Calculated properties

We ran PET-OMat-S (machine-learned potential) on Cr5Te8 (P-3m1) (at 2 GPa) and found that its volume is 23.9 Å³/atom.

Experiment gives TiO2 (P42/mnm) a volume of 10.38 Å³/atom (diffraction). When TiO2 (P3221) is calculated with rigid-ion Morse (force field), the volume is 19.2 Å³/atom.

We ran AM05 on Ti3Mo3C4Si2 (P3m1) and found that its volume is 11.7 Å³/atom.

When CsTlCl₃ (cesium thallium trichloride) (Fm3̄m) (uniaxial strain ∥ [111]: +2%) is calculated with DFT (PBE), the volume is 36.5 Å³/atom.